DFT results

| Formula | Symmetry | System | experiment | Theory | Remark | Result |
|---|---|---|---|---|---|---|
| tetragonal W3MoGe3Si5 | No. 99 | +2.4% biaxial strain in the (001) plane, other dimensions held | - | DFT-PBE | - | near-Fermi-level density of states (DOS, window half-width ≈ 0.4 eV) 0.169 states/eV per atom |
| trigonal Si3Ge2Sn | No. 156 | - | - | GFN1-xTB (tight binding) | without LO-TO splitting | highest-frequency Γ mode without LO–TO splitting 413 1/cm |
| tetragonal La4InSnSi4 | No. 83 | at 6 GPa | - | DFT-PBEsol | - | near-Fermi-level density of states (DOS, window half-width ≈ 0.2 eV) 0.449 states/eV per atom |
| rhombohedral Mg2TiSiO6 | No. 146 | - | - | SevenNet-l3i5+D3(BJ) (machine-learned potential) | - | Hill-averaged shear modulus G_H 92.96 GPa; polycrystalline Young's modulus (Hill) 239.3 GPa; C11 363.1 GPa; C12 162.7 GPa; C13 95.57 GPa; C33 283.9 GPa |
| Pb2HfZrO6 | I4mm | - | - | DFT-r2SCAN | - | E_form -2.8 eV/atom |
| tetragonal Hg2TeS | No. 115 | - | - | Stillinger-Weber (force field) | - | minimum optical phonon frequency ω_min at the Γ point (imaginary modes negative) 63.89 1/cm |
| rhombohedral Mg2TiGeO6 | No. 146 | -2.4% biaxial strain in the (10-10) plane | - | PBE+U | - | calculated energy band gap 3.6 eV |
| monoclinic HfZrO4 | No. 7 | - | - | HSE06@PBE | - | calculated energy band gap 5.9 eV |
| CuAlSiSe4 | I-4 | - | - | DFT-PBE | - | electron effective mass 0.19 m0 |
| vacancy-ordered double perovskite Cs2SnI6 | - | - | - | PBE+D3(BJ) | - | calculated lowest direct bandgap 0.261 eV |
| orthorhombic GaAlNP | No. 26 | +1.5% biaxial strain in the (001) plane | - | DFT-PBEsol | - | cell length a 3.558 Å; unit cell dimension b 6.128 Å; c-axis lattice parameter 5.644 Å; mass per unit volume 3.823 g/cm³; mean NN distance 2.054 Å; shortest Al nearest-neighbour distance 1.904 Å |
| tetragonal LiLaV2O7 | No. 119 | +3% uniaxial strain along [110] | - | PBE0 | - | calculated energy band gap 2.3 eV |
| orthorhombic MgHfTiO5 | No. 38 | - | - | DFT-PBEsol | without LO-TO splitting | highest-frequency Γ mode without LO–TO splitting 748 1/cm |
| orthorhombic Co3Ni2Si10 | No. 71 | +1.5% biaxial strain in the (001) plane | - | DFT-PBEsol | - | calculated energy band gap 0.0 eV |
| HgCdZn2O4 | P3m1 | - | - | PET-OMat-S (machine-learned potential) | without LO-TO splitting | highest-frequency Γ mode without LO–TO splitting 542 1/cm |
| orthorhombic TaWMoAs3 | No. 38 | - | - | PET-MAD-S 1.6 (machine-learned potential) | - | Hill-averaged shear modulus G_H 109.0 GPa; polycrystalline Young's modulus (Hill) 271.8 GPa; Voigt-Reuss-Hill Poisson ratio ν_VRH 0.247; longitudinal acoustic velocity (polycrystalline average) 5.322 km s⁻¹; speed of sound (shear waves, polycrystal) 3.086 km s⁻¹; Debye temperature from elastic constants 399.9 K |
| rhombohedral Ga2O3 | No. 160 | - | Ga2O3 (phase not stated): band gap = 4.8 eV (native surface oxide on Ga) | DFT-HSE06 | - | calculated energy band gap 3.8 eV |
| tetragonal Fe2Pd | No. 139 | - | - | SCAN | - | near-Fermi-level density of states (DOS, window half-width ≈ 0.2 eV) 0.830 states/eV per atom; average Fermi velocity 3.525 10⁵ m/s; electron spin polarization in an energy window around E_F -66.13 %; largest atomic spin magnetic moment 3.017 μB |
| W2TeO9 | Cmmm | - | - | PET-OMat-S (machine-learned potential) | without LO-TO splitting | highest-frequency Γ mode without LO–TO splitting 944 1/cm |
| hcp Fe | P63/mmc | - | - | PET-OMat-S (machine-learned potential) | - | minimum optical phonon frequency ω_min at the Γ point (imaginary modes negative) 257.4 1/cm |
| hexagonal SmKO2 | No. 194 | - | - | SCAN | doubtful: it includes the strain energy of another functional's geometry | E_form -2.5 eV/atom |
| monoclinic ScAlN2 | No. 6 | - | - | DFT-PBEsol | - | calculated energy band gap 0.6 eV |
| trigonal Ga3B3N4P2 | No. 156 | at 6 GPa | - | rev-vdW-DF2 | - | cell volume per atom 11 Å³ per atom |
| tetragonal Cd2MgSSe2 | No. 119 | - | - | SevenNet-l3i5 (machine-learned potential) | - | Hill-averaged shear modulus G_H 16.60 GPa; polycrystalline Young's modulus (Hill) 44.62 GPa; C11 74.84 GPa; C12 27.88 GPa; C13 40.79 GPa; C33 60.02 GPa |
| orthorhombic SiC | No. 51 | - | SiC (R3m): volume = 10.34 Å³/atom (diffraction) | r2SCAN+D3(BJ) | - | cell volume per atom 11 Å³ per atom |
| trigonal Cd4Hg2SSe5 | No. 156 | - | - | DFT-PBE | without LO-TO splitting | highest-frequency Γ mode without LO–TO splitting 243 1/cm |
| tetragonal PtCuAl | No. 107 | at 3 GPa | - | DFT-PBEsol | - | cell volume per atom 13 Å³ per atom |
| orthorhombic Au3Sb2Sn | No. 65 | - | - | DFT-PBEsol | - | mass per unit volume 11.96 g/cm³; mean NN distance 2.786 Å; cell length a 5.379 Å; unit cell dimension b 8.834 Å; c-axis lattice parameter 5.571 Å; average nearest-neighbor distance at the 9-coordinate Sb site 3.083 Å |
| cubic Sc2O3 | No. 206 | - | band gap = 5.7 eV | PBE0 | - | calculated energy band gap 6.4 eV |
| tetragonal Pb4SnTe5 | No. 139 | - | - | DFT-PBEsol | - | mass per unit volume 8.009 g/cm³; mean NN distance 3.186 Å; cell length a 4.531 Å; c-axis lattice parameter 32.03 Å; average nearest-neighbor distance at the 6-coordinate Te site 3.204 Å |
| magnetite (Fe3O4) | - | on the lattice of Ga3O4 | unstrained Fe3O4 (Fd-3m): ordered moment = 3.82 μB (single crystal, for Fe, 298 K, A (tetrahedral) site, 1.2% Ti, room temperature uncertain) | DFT-r2SCAN | - | near-Fermi-level density of states (DOS, window half-width ≈ 0.4 eV) 0.440 states/eV per atom; electron spin polarization in an energy window around E_F -99.86 %; largest atomic spin magnetic moment 3.847 μB |
| trigonal MnFe2 | No. 164 | +1.5% biaxial strain in the (10-10) plane | - | DFT-PBEsol | - | near-Fermi-level density of states (DOS, window half-width ≈ 0.2 eV) 1.319 states/eV per atom; average Fermi velocity 2.557 10⁵ m/s; electron spin polarization in an energy window around E_F 55.66 %; largest atomic spin magnetic moment 2.085 μB |